First-principles data

BaHfWO6 (#58) was studied in r2SCAN meta-GGA, where its V/N equals 14 Å³ per atom. Ba2NiPdO5 (#129) was studied in r²SCAN+U, where its V/N equals 15 Å³ per atom. Within r2SCAN meta-GGA, Au7Sn2C (#2) is found to have a V/N of 20 Å³ per atom. IrPtSnSiSb (#4) was studied in r²SCAN+rVV10, where its V/N equals 19 Å³ per atom. Within r²SCAN+U, Co2FeSbO6 (Pna21) is found to have a V/N of 11 Å³ per atom. Pd5As3 (Amm2) was studied in r²SCAN+rVV10, where its V/N equals 17 Å³ per atom. Within r2SCAN meta-GGA, CaPd3 (#194) is found to have a V/N of 17 Å³ per atom. Within r²SCAN+rVV10, Sn5Te4 (Cm) is found to have a V/N of 32 Å³ per atom. SrMg3In (#139) was studied in r2SCAN meta-GGA, where its V/N equals 28 Å³ per atom. Within r²SCAN+rVV10, PbZn(OH)6 (#148) is found to have a V/N of 9 Å³ per atom. Within r2SCAN meta-GGA, ZrTa2C2 (#8) is found to have a V/N of 14 Å³ per atom. Within r2SCAN meta-GGA, CuGa3O6 (#148) is found to have a V/N of 10 Å³ per atom. Hg2OS (#1) was studied in r²SCAN+rVV10, where its V/N equals 21 Å³ per atom. Within r²SCAN+rVV10, LaNbF7 (P1) is found to have a V/N of 13 Å³ per atom. BaPdAl2O5 (#5) was studied in r2SCAN meta-GGA, where its V/N equals 15 Å³ per atom. Within r2SCAN meta-GGA, KBaNb2O6 (#225) is found to have a V/N of 13 Å³ per atom. Mo2SiO5 (#148) was studied in r2SCAN meta-GGA, where its V/N equals 12 Å³ per atom. Within r²SCAN+U, Cu3MgGe4O12 (#51) is found to have a V/N of 12 Å³ per atom. MgNiO2 (#58) was studied in r²SCAN+U, where its V/N equals 9 Å³ per atom. La3CuO4N (#12) was studied in r2SCAN meta-GGA, where its V/N equals 15 Å³ per atom. orthorhombic GeS (Pnma) was studied in r²SCAN+rVV10, where its V/N equals 21 Å³ per atom. As measured, it has a volume of 20.54 Å³/atom (diffraction). Within DFT (PBEsol), zinc-blende AlP is found to have a V/N of 20 Å³ per atom. Within r²SCAN+rVV10, NbBi2Sb (P1) is found to have a V/N of 29 Å³ per atom. CaZn2O3 (#9) was studied in r2SCAN meta-GGA, where its V/N equals 13 Å³ per atom.